Simulation summary

r²SCAN predicts that MgHgSe2 (magnesium mercury selenide) (R-3m) has a low-frequency dielectric constant of 9.
vdW-DF-cx gives LaRhGe (lanthanum rhodium germanide) (P-6m2) (on the lattice of LaNiGe) an electronic DOS in a window of about ±0.2 eV centered on the Fermi energy of 0.885 states/eV per atom and an average Fermi velocity of 3.495 10⁵ m/s.
PET-OMat-S (machine-learned potential) predicts that Sr2CdBiSb (Cmc21) has a volume of 35 A^3/atom.
PBEsol+D3(BJ) predicts that Bi2O2Se (Immm) has a harmonic average of the effective mass of holes over crystal directions of 0.723 mₑ. Measurements on Bi2O2Se (I4/mmm) find a hole mass of 0.3 m_e (single crystal, transverse, ARPES).